Calculated properties

We ran r²SCAN+rVV10 on Ca1 O4 (P2/m, #10) and found that its volume is 12.4 Å³/atom.
When ZnHfNbC (P2/m) is calculated with DFT (PBEsol), the volume is 14.9 Å³/atom.
We ran r2SCAN meta-GGA on Al3 Cu2 Ni1 Sc2 Zr1 (Amm2, #38) (biaxial ε_∥ = +1.5%, (100) plane) and found that its volume is 16.3 Å³/atom.
We ran DFT (PBEsol) on Ba3 Bi4 In2 (C2/m, #12) (+0.5% [001] uniaxial strain) and found that its volume is 37.2 Å³/atom.
When Al3 Ga2 N4 P2 Sc1 (Cm, #8) (biaxial ε_∥ = +2%, (001) plane) is calculated with N12, the volume is 14.3 Å³/atom.
We ran PET-OMat-S (machine-learned potential) on Al1 Mg2 Ni1 (P6_3/mmc, #194) (+0.75% [1-100] uniaxial strain) and found that its volume is 16.9 Å³/atom.
When Ba2 La1 O6 Ru1 (R-3, #148) (+1.6% [1-100] uniaxial strain) is calculated with DFT (PBEsol), the volume is 15.5 Å³/atom. Experiment gives unstrained Ba2 La1 O6 Ru1 (P-1) a volume of 15.59 Å³/atom (diffraction).
We ran MACE-MPA-0 (machine-learned potential) on Ge4 Mo1 W1 (Cmmm, #65) and found that its volume is 15.6 Å³/atom.
We ran r2SCAN meta-GGA on Sr3Ni2O5 (Immm) and found that its volume is 13.6 Å³/atom.
When PbGe9 (I-4m2) (+1% biaxial strain in the (100) plane) is calculated with MACE-MPA-0 (machine-learned potential), the volume is 25.3 Å³/atom.
When Co2 Fe1 Ni1 (P2/m, #10) is calculated with SevenNet-l3i5 (machine-learned potential), the volume is 11.2 Å³/atom.
We ran AM05 on rock-salt rubidium fluoride (Fm-3m, #225) and found that its volume is 23.1 Å³/atom. Experimentally, RbF (Fm-3m) has a volume of 22.43 Å³/atom (diffraction).